First-principles data

rhombohedral BFO by PBE+U → largest spin moment on one atom 4.164 μB [lab value: ordered moment = 3.8 μB (for Fe, approximate)]
Ba3Zr2O7 (I4/mmm), As substituting for O (site 1 of 3), 1 in 14 by r²SCAN → largest spin moment on one atom 0.369 μB
CsKMnH6 (F-43m) by r²SCAN → largest spin moment on one atom 3.149 μB
rhombohedral CrGeTe₃ (R3̄), 2D form, 1 layer by rev-vdW-DF2 → largest spin moment on one atom 3.010 μB
monoclinic FeH₄MnO₄ (P2/m) by rVV10 (remark: not the ground state) → largest spin moment on one atom 4.181 μB
O3-potassium chromium disulfide by mBJ → largest spin moment on one atom 2.833 μB [lab value: ordered moment = 3.04 μB (for Cr, powder neutron diffraction)]
hexagonal AlGa₂N₃ (P6₃mc), neutral gallium vacancy (V_Ga) (site 2 of 2), 48-atom cell by PBE → largest spin moment on one atom 0.505 μB
Ga3AlO6 (R3), Pb substituting for Al, 1 in 4 by PBE → largest spin moment on one atom 0.231 μB
Ge23AsSi8 (P3m1) by PBEsol (remark: doubtful) → largest spin moment on one atom 0.014 μB
orthorhombic CoF₄Mn (Cmm2) by PBE → largest spin moment on one atom 4.444 μB
MnPtS₃Se, 2D form by WC → largest spin moment on one atom 2.938 μB
orthorhombic PbSnF₄ (lead tetrafluorostannate) (C222₁), indium replacing tin (In_Sn), 1 in 4 by PBEsol → largest spin moment on one atom 0.139 μB
cubic RbAu (rubidium auride) (Pm3̄m), cadmium replacing gold (Cd_Au), 1 in 16 by HSE03 → largest spin moment on one atom 0.014 μB
monoclinic Co₂LiO₄ (P2/m) by HSE06 → largest spin moment on one atom 1.068 μB
alpha-quartz germania (P3₁21), nitrogen replacing oxygen (N_O), 16.7% N by PBEsol (remark: doubtful) → largest spin moment on one atom 0.310 μB
monoclinic ordered In₀.₂Al₀.₈Sb (Cm), neutral aluminum vacancy (V_Al) (site 1 of 4), 30-atom cell by PBE+D3(BJ) → largest spin moment on one atom 0.241 μB
Al₆Co, (100) surface slab, about 9 Å thick ({310} on the underlying cubic axes), with Fe for the outermost Al by PBE → largest spin moment on one atom 1.476 μB
hexagonal gadolinia by HSE06 → largest spin moment on one atom 6.844 μB
brucite-type FeH₂O₂, 2D form, 3 layers by HSE06 → largest spin moment on one atom 3.507 μB
triclinic AlMnO₃ (P1̄) by PBE → largest spin moment on one atom 3.039 μB
rutile cobalt fluoride (100) surface, 4.6 Å film by PBEsol → largest spin moment on one atom 2.476 μB
rhombohedral GdRbS₂ (112̄0) surface (R3̄m), 8.1 Å film by PBEsol → largest spin moment on one atom 6.786 μB
Mo2Se3Te (P-3m1), Sb substituting for Te, 1 in 6 by HSE06 → largest spin moment on one atom 0.088 μB
H₄MgMnO₄, 2D form by LDA (remark: not the ground state) → largest spin moment on one atom 4.808 μB
monoclinic MnS₂Zn (Cm), aluminum replacing zinc (Al_Zn), 1 in 8 by PBE0 (remark: doubtful) → largest spin moment on one atom 4.402 μB
GaSe (gallium(II) selenide), neutral gallium on the selenium site (Ga_Se) in a sheet, 36-atom cell by PBE → largest spin moment on one atom 0.119 μB
ordered AlSe₀.₅S₀.₅, phosphorus replacing selenium (P_Se) in a sheet, 1 in 9 by PBE → largest spin moment on one atom 0.221 μB
rhombohedral chromium(III) bromide, 2D form, 2 layers by SCAN → largest spin moment on one atom 2.973 μB
tetragonal CoFe₂Ni (110) surface (P4/mmm), 8.1 Å film by BLYP → largest spin moment on one atom 2.885 μB
MgFe2O4 (Fd-3m) by HSE06 (remark: not the ground state) → largest spin moment on one atom 4.224 μB [lab value: ordered moment = 2.48 μB (spinel, for Fe, Fe3+ on octahedral B site, 14 mol% Mg on A sites, neutron diffraction)]
Ni3Cl5Br (Cm), sheet, 1 layer by rev-vdW-DF2 → largest spin moment on one atom 1.424 μB
monoclinic nickel(II) tungstate by HSE06 → largest spin moment on one atom 1.710 μB [lab value: ordered moment = 2.25 μB (single crystal, for Ni, single-crystal neutron diffraction)]